DFT results

RbScS2 [R-3m]
functional: r2SCAN+D3(BJ)-ATM
formation energy: -2.1 eV per atom

Zr2Ti4TaMoGe4 [I4mm, tetragonal]
functional: PET-MAD-S 1.6 (machine-learned potential)
formation energy: -0.6 eV per atom

Ni2ZnSn3Pb [Cm, monoclinic]
functional: r2SCAN+rVV10
formation energy: -0.1 eV per atom

wadsleyite (Mg2SiO4) [Imma, orthorhombic]
functional: r2SCAN
formation energy: -3.1 eV per atom
measured: formation enthalpy = -2147 kJ/mol (powder, 298 K, drop-solution calorimetry)